DFT results

With r2SCAN+D4, we obtain for M-type hexaferrite Fe12BaO19 (remark: without LO-TO splitting) a highest optical phonon frequency at Γ of 692 cm⁻¹. Experiment gives Fe12BaO19 (M-type hexaferrite (magnetoplumbite), P63/mmc) a highest zone-centre phonon of 720 cm⁻¹ (film, Raman scattering).
With PBEsol, harmonic, on the crystal relaxed again in that, we obtain for CuAs2O4 (space group P42/mbc) (remark: without LO-TO splitting) a highest optical phonon frequency at Γ of 750 cm⁻¹. Measurements on it find a highest zone-centre phonon of 806.4 cm⁻¹ (tetragonal trippkeite (schafarzikite type), 295 K, Raman spectroscopy).
With BEEF-vdW, we obtain for rock-salt KI (remark: without LO-TO splitting) a highest optical phonon frequency at Γ of 94 cm⁻¹. In the lab, KI (Fm-3m) shows a highest zone-centre phonon of 101 cm⁻¹ (film, far-infrared transmission).
With OFR2, we obtain for zinc-blende AlAs (space group No. 216) (remark: without LO-TO splitting) a highest optical phonon frequency at Γ of 356 cm⁻¹. Measurements on it find a highest zone-centre phonon of 363 cm⁻¹ (zinc blende, Raman).
Calculations on delafossite FeCuO2 (space group No. 166) with r2SCAN meta-GGA (remark: without LO-TO splitting) yield a highest optical phonon frequency at Γ of 675 cm⁻¹. When FeCuO2 (R-3m) is measured, the highest zone-centre phonon is 692 cm⁻¹ (delafossite 3R rhombohedral, single crystal, 300 K, polarized micro-Raman).
With rev-vdW-DF2, we obtain for gahnite (Al2ZnO4) (remark: without LO-TO splitting) a highest optical phonon frequency at Γ of 749 cm⁻¹. Experimentally, it has a highest zone-centre phonon of 758 cm⁻¹ (single crystal, Raman).
Calculations on cubic perovskite ZrBaO3 with vdW-DF-cx (remark: without LO-TO splitting) yield a highest optical phonon frequency at Γ of 511 cm⁻¹. When it is measured, the highest zone-centre phonon is 516 cm⁻¹ (cubic perovskite, single crystal, infrared reflectivity with Kramers-Kronig analysis).
Calculations on TiS3 (space group No. 11) with B3LYP (remark: it relaxed far from the starting structure; without LO-TO splitting) yield a highest optical phonon frequency at Γ of 572 cm⁻¹. Measurements on it find a highest zone-centre phonon of 559 cm⁻¹ (Ag diatomic S-S stretch, Raman).
Calculations on K4Nb6O17 (space group Pna21) with r2SCAN, harmonic (remark: without LO-TO splitting) yield a highest optical phonon frequency at Γ of 918 cm⁻¹.
With MS2, we obtain for rock-salt CoO (space group Fm-3m) (remark: without LO-TO splitting) a highest optical phonon frequency at Γ of 425 cm⁻¹. When CoO (Fm-3m) is measured, the highest zone-centre phonon is 336 cm⁻¹ (at room temperature, by infrared reflectivity, on a single crystal).
With HSE06+D3, we obtain for c-Si (remark: without LO-TO splitting) a highest optical phonon frequency at Γ of 543 cm⁻¹. In experiments on Si (Fd-3m), the highest zone-centre phonon is 520.9 cm⁻¹ (Raman).
With OFR2, we obtain for hcp Zn (space group P63/mmc) (remark: without LO-TO splitting) a highest optical phonon frequency at Γ of 130 cm⁻¹. In experiments on Zn (P63/mmc), the highest zone-centre phonon is 4.57 THz (hcp, 80 K, Γ3+ mode).
With DFT-LDA, we obtain for ilmenite TiCoO3 (remark: without LO-TO splitting) a highest optical phonon frequency at Γ of 617 cm⁻¹. Measurements on it find a highest zone-centre phonon of 693 cm⁻¹ (ilmenite, single crystal, 300 K, polarized Raman scattering).
Calculations on spinel Cr2HgS4 with B3LYP (remark: without LO-TO splitting) yield a highest optical phonon frequency at Γ of 372 cm⁻¹.
With HSE06 hybrid DFT, we obtain for CdO (space group Fm-3m) (remark: without LO-TO splitting) a highest optical phonon frequency at Γ of 249 cm⁻¹. As measured, CdO (Fm-3m) has a highest zone-centre phonon of 262 cm⁻¹ (rocksalt, infrared measurements).
Calculations on Co3O4 (space group Fd-3m) with HSE06 hybrid DFT (remark: without LO-TO splitting) yield a highest optical phonon frequency at Γ of 740 cm⁻¹. As measured, it has a highest zone-centre phonon of 688 cm⁻¹ (cubic spinel, powder, Raman spectroscopy).
Calculations on double perovskite WMgBa2O6 (space group No. 225) with vdW-DF-cx (remark: without LO-TO splitting) yield a highest optical phonon frequency at Γ of 806 cm⁻¹. Measurements on it find a highest zone-centre phonon of 817 cm⁻¹ (ordered perovskite, nu1 mode of WO6 octahedron, Raman).
With LAK, we obtain for xenotime YPO4 (space group No. 141) (remark: without LO-TO splitting) a highest optical phonon frequency at Γ of 1053 cm⁻¹. As measured, it has a highest zone-centre phonon of 1058 cm⁻¹ (Raman).
With r2SCAN+D3, we obtain for bismuthinite (Bi2S3) (remark: without LO-TO splitting) a highest optical phonon frequency at Γ of 306 cm⁻¹.
With vdW-DF3-opt2, we obtain for orthorhombic Sb2Se3 (space group Pnma) (remark: without LO-TO splitting) a highest optical phonon frequency at Γ of 211 cm⁻¹. When Sb2Se3 (Pnma) is measured, the highest zone-centre phonon is 213.3 cm⁻¹ (orthorhombic Pbnm, single crystal, Raman spectroscopy).
With HSEsol, we obtain for SiP2O7 (space group No. 205) (remark: without LO-TO splitting) a highest optical phonon frequency at Γ of 1392 cm⁻¹. As measured, it has a highest zone-centre phonon of 1234 cm⁻¹ (cubic, polycrystal, Ag mode, Raman spectroscopy).
Calculations on rutile SnO2 (space group No. 136) with PET-OMAD, harmonic, on a structure that the potential relaxed and DFT didn't (remark: without LO-TO splitting) yield a highest optical phonon frequency at Γ of 724 cm⁻¹. Experimentally, it has a highest zone-centre phonon of 781 cm⁻¹ (Raman).
With vdW-DF-cx, we obtain for alpha-KHF2 (remark: without LO-TO splitting) a highest optical phonon frequency at Γ of 1504 cm⁻¹. In the lab, KHF2 (I4/mcm) shows a highest zone-centre phonon of 1450 cm⁻¹ (infrared absorption between 90 and 293 K).
With optB86b-vdW, we obtain for rhombohedral Sb2Te3 (remark: without LO-TO splitting) a highest optical phonon frequency at Γ of 163 cm⁻¹. As measured, it has a highest zone-centre phonon of 165 cm⁻¹ (rhombohedral, Raman spectroscopy).
With MS2, we obtain for hexagonal CdS (remark: without LO-TO splitting) a highest optical phonon frequency at Γ of 296 cm⁻¹. Experimentally, CdS (F-43m) has a highest zone-centre phonon of 246 cm⁻¹ (film, 4.1 nm, 100 K, in situ resonant Raman).
With SCAN, we obtain for MnTbO3 (space group No. 62) (remark: without LO-TO splitting) a highest optical phonon frequency at Γ of 645 cm⁻¹. In experiments on it, the highest zone-centre phonon is 612.2 cm⁻¹ (powder, polarized micro-Raman at room temperature).
With revTPSS, we obtain for ZnCo2O4 (space group Fd-3m) (remark: without LO-TO splitting) a highest optical phonon frequency at Γ of 696 cm⁻¹. In the lab, ZnCo2O4 (spinel, Fd-3m) shows a highest zone-centre phonon of 686.31 cm⁻¹ (A1g, Raman-active modes only, cation-disordered electrodeposited film).
With LAK, we obtain for β-CrK2O4 (remark: without LO-TO splitting) a highest optical phonon frequency at Γ of 971 cm⁻¹.
Calculations on sylvanite AuAgTe4 with GGA-PBE (remark: without LO-TO splitting) yield a highest optical phonon frequency at Γ of 163 cm⁻¹. In experiments on it, the highest zone-centre phonon is 158 cm⁻¹ (300 K, polarized Raman).
With r2SCANh, we obtain for perovskite CoKF3 (space group No. 221) (remark: without LO-TO splitting) a highest optical phonon frequency at Γ of 445 cm⁻¹. When it is measured, the highest zone-centre phonon is 423 cm⁻¹ (at room temperature, by infrared reflectivity, on a single crystal).
Calculations on SbSeI (space group No. 62) with vdW-DF2 (remark: without LO-TO splitting) yield a highest optical phonon frequency at Γ of 189 cm⁻¹. Experimentally, SbSeI (Pnma) has a highest zone-centre phonon of 207 cm⁻¹ (film, Raman).
With r2SCAN+D4, we obtain for kyawthuite (BiSbO4) (space group C2/c) (remark: without LO-TO splitting) a highest optical phonon frequency at Γ of 779 cm⁻¹. As measured, BiSbO4 (C2/c) has a highest zone-centre phonon of 783 cm⁻¹ (powder, Raman).